DFT results

TaSi5C6 in P3m1, neutral Si vacancy (site 2 of 5), 48-atom cell, from the pure elements
functional: PBE
defect formation energy: 5.38 eV

Bi3 Sb1 Te6, neutral bismuth monovacancy (V_Bi) (site 1 of 3) in a sheet, 20 atoms per supercell
functional: PBE
vacuum work function: 4.56 eV

orthorhombic Cd2 S2 Se1 Zn1 in Imm2, indium replacing cadmium (In_Cd) (next to 4 S), In doping level: 10%
functional: PBE
unit-cell parameter a: 4.135 Å
unit cell dimension b: 4.161 Å
cell length c: 17.80 Å
⟨dNN⟩ (dopant site, 4-fold coordination): 2.569 Å
per-atom volume change ΔV/V0: 1.349 %

tetragonal Ga2 In1 Sn3 in I4̄m2
functional: PBEsol
density of states within about 0.4 eV of the Fermi energy: 0.572 states/eV per atom

ordered Hf₀.₅Ti₀.₅S₃, 2D form
functional: PBE
remark: doubtful
electron affinity χ: 4.98 eV

hexagonal HfSi (hafnium monosilicide) in P6₃/mmc, (112̄0)-oriented surface, 13.1 Å thick
functional: PBEsol
vacuum work function: 4.39 eV

orthorhombic Hf1 Nb1 O8 Ti1 V1 in Pmmm
functional: MACE-MPA-0 (machine-learned potential)
bulk modulus: 192 GPa

rhombohedral ordered Ga₀.₂₅In₀.₇₅As in R3m
functional: PBE
unit-cell parameter a: 4.302 Å
cell length c: 42.16 Å

rhombohedral Co1 Rh1 in R3̄m, (101̄0)-oriented surface, 5.3 Å thick
functional: PBEsol
density of states within about 0.2 eV of the Fermi energy: 1.614 states/eV per atom
spin polarization around the Fermi energy: -36.25 %
max. atomic spin moment ms: 2.038 μ_B

monoclinic Ge2 Se1 Sn1 Te2 in Cm
functional: PBEsol
E_form: -0.19 eV atom⁻¹

cubic Cu1 Ge1 Li2 in F4̄3m, (110)-oriented surface, 8.5 Å thick
functional: WC
vacuum work function: 4.03 eV

MoCr3B4 in Amm2
functional: PBEsol
unit-cell parameter a: 5.890 Å
unit cell dimension b: 2.969 Å
cell length c: 7.962 Å

tetragonal Cu2 F1 N1 in P4̄m2
functional: PBEsol
E_form: -0.19 eV atom⁻¹

LaFe4Sb12 in Im-3, Ru substituting for Fe, 25% Ru
functional: PBEsol
net spin magnetic moment per cell: 0.581 μ_B
max. atomic spin moment ms: 0.214 μ_B

Sb2 Se1 Te2, neutral antisite tellurium on the selenium sublattice (Te_Se) in a sheet, 35 atoms per supercell
functional: WC
remark: doubtful
electron affinity χ: 4.59 eV

Zn2SSe in Cm
functional: PBEsol
minimum nearest-neighbour distance: 2.318 Å

tetragonal In1 K1 Te2 in I4/mcm, (101)-oriented surface, 5.7 Å thick
functional: HSE06@PBE
computed energy gap: 2.48 eV

monoclinic ordered Mg₀.₅Zn₀.₅SiN₂ in Pc, neutral antisite zinc on the magnesium sublattice (Zn_Mg), 32 atoms per supercell
functional: HSE06
computed largest energy gap near the Fermi level: 4.915 eV
computed HOMO-LUMO energy gap ΔEHL: 4.915 eV

beta-manganese pyrovanadate in C2/m
functional: RPBE
remark: not the ground state
max. atomic spin moment ms: 4.301 μ_B
observed: Mn2V2O7 (alpha, triclinic, P-1): ordered moment = 5.19 μB (single crystal, for Mn, 4 K, single-crystal neutron diffraction refinement)

tetragonal chromium monoboride
functional: PBEsol
density of states within about 0.2 eV of the Fermi energy: 0.521 states/eV per atom

trigonal Ge2 S5 Sb1 Sc1 in P3m1, 2D form, 1L nanosheet
functional: r2SCAN
hole effective mass (harmonic mean over directions): 0.437 m₀

orthorhombic Pb1 S2 Sn1 in Pmm2
functional: PET-OMAD-S (machine-learned potential)
V/N: 24.8 Å³ per atom

α-iron
functional: PBEsol
unit-cell parameter a: 2.786 Å
crystallographic density Dx: 8.575 g/cc
mean nearest-neighbor separation: 2.413 Å
average distance between Fe and its 8 nearest neighbours: 2.413 Å
observed: a = 2.93 Å (δ (bcc), high-temperature phase, X-ray diffraction), density = 7.87 g/cm³ (α, bcc, 298 K)

hexagonal Co1 Cu1 in P6₃/mmc
functional: PBEsol
magnetization M: 0.79 μ_B/atom